First-principles data

In experiments on CaTiO3 (orthorhombic perovskite, Pnma), the band gap is 3.62 eV (powder, 300 K, UV-vis diffuse reflectance). With HSEsol, we obtain for CaTiO3 (calcium titanate) [R-3, rhombohedral] a calculated band gap of 5.39 eV.